Calculations on MoRu3 (space group Pmmn, orthorhombic) with HSE06 (remark: doubtful: it includes the strain energy of another functional's geometry) yield a formation enthalpy of -0.05 eV/atom.

With PET-OMAD-S (machine-learned potential), we obtain for FeTi (space group R-3m, rhombohedral) an atomic volume of 12.4 Å^3/atom. Experiment gives FeTi (Pm-3m) a volume of 13.18 Å³/atom (diffraction).

With MS-B86bl, we obtain for GdIr2Ga2 (space group I4/mmm) (-1% uniaxial strain along [001]) a density of states N(E) averaged over approximately E_F ± 0.2 eV of 0.456 states/eV per atom, a spin polarization P close to the Fermi level of -12.11 %, a max. atomic spin moment m_s of 6.891 μ_B, a ΔE vs. the undeformed cell of 0.885 meV/atom and a uniaxial normal stress (compression negative) of -1.630 GPa.

With sX-LDA, we obtain for ScAlF6 (space group R-3, rhombohedral) (remark: doubtful: it includes the strain energy of another functional's geometry) a formation energy referenced to the R-3c phases of AlF3 and ScF3 of -7.381 meV/atom.

With LDA, we obtain for Fe3Si (space group Fm-3m, cubic) (-3.6% uniaxial strain along [110], other dimensions held) a density of states N(E) averaged over approximately E_F ± 0.2 eV of 1.063 states/eV per atom, a mean Fermi velocity ⟨v_F⟩ of 1.742 10⁵ m/s, a spin polarization P close to the Fermi level of 25.94 % and a max. atomic spin moment m_s of 2.386 μ_B. Measurements on unstrained Fe3Si (DO3 ordered, Fm-3m) find an ordered moment of 1.35 μB (for Fe, polarized neutron diffraction).

With HSE06, we obtain for Sr2NF (space group Fd-3m, cubic) a formation enthalpy of -1.88 eV/atom.

With LDA, we obtain for Ba4Hf3O10 (space group I4/mmm, tetragonal) a calculated band gap of 3.47 eV.

With HSE06, we obtain for CaTlSbBr2Cl4 (space group C2, monoclinic) a calculated band gap of 3.66 eV.

With GAM, we obtain for NaIrSe2 (space group R-3m, rhombohedral) a harmonic average of the effective mass of holes over crystal directions of 1.142 m_0.

With SOGGA, we obtain for TiW3 (space group P4/mmm, tetragonal) an atomic volume of 15.5 Å^3/atom.

With PBEsol, we obtain for BaSrSc2Se6 (space group Cm, monoclinic) (remark: doubtful) an electron effective mass of 1.05 m_0.

Calculations on PtCuAl2 (space group I-4m2, tetragonal) with LDA yield a density of states N(E) averaged over approximately E_F ± 0.2 eV of 0.226 states/eV per atom and a mean Fermi velocity ⟨v_F⟩ of 8.190 10⁵ m/s.

Calculations on CaV2O5 (space group Pmmn, orthorhombic) with HSE06 yield a calculated lowest direct bandgap of 3.262 eV and a max. atomic spin moment m_s of 0.997 μ_B.

With rVV10, we obtain for C2F6O3 (space group P-1) (at 1.5 GPa) a lowest Γ-point phonon frequency excluding acoustic modes (imaginary reported as negative) of 47.33 cm^-1.

With SOGGA, we obtain for AlSiS3 (space group P-31m) (remark: doubtful) an electron effective mass of 0.43 m_0.

Calculations on TaAgGa2 (space group P4/mmm, tetragonal) with r2SCAN yield a lowest Γ-point phonon frequency excluding acoustic modes (imaginary reported as negative) of 93.17 cm^-1.

With PBEsol, we obtain for MgHfRuAu (space group F-43m) (on the lattice of MgHfRuRh) a density of states N(E) averaged over approximately E_F ± 0.2 eV of 0.524 states/eV per atom, a mean Fermi velocity ⟨v_F⟩ of 5.580 10⁵ m/s, an isotropically averaged Drude plasma energy of 5.535 eV and a (ρλ)_avg over directions of 10.24 10⁻¹⁶ Ω m².

With PBEsol, we obtain for W2Rh2CuAl3 (space group P4mm) (on the lattice of W2Ag2CuAl3) a density of states N(E) averaged over approximately E_F ± 0.2 eV of 0.524 states/eV per atom.

Calculations on Tl2At3 (space group I41/amd) with PBEsol (remark: without LO-TO splitting) yield a maximum zone-center phonon frequency (no LO-TO splitting) of 106 cm^-1.

With PBEsol, we obtain for MgHgS2 (space group P-4m2, tetragonal) (-2% uniaxial strain along [100]) a calculated lowest direct bandgap of 0.993 eV.

With GW (G0W0@PBE), we obtain for AuCu2PS4 (space group I-42m, tetragonal) a calculated band gap of 1.39 eV.

Calculations on Rb2MnCl4Br2 (space group I4/mmm, tetragonal) with r2SCAN (remark: doubtful) yield a harmonic average of the effective mass of holes over crystal directions of 1.344 m_0.

With HSE12s, we obtain for Ni6SnAs (space group P4/mmm) a calculated band gap of 0.00 eV.

Calculations on KVBrCl5 (space group Imm2, orthorhombic) with LDA yield a formation enthalpy of -1.46 eV/atom.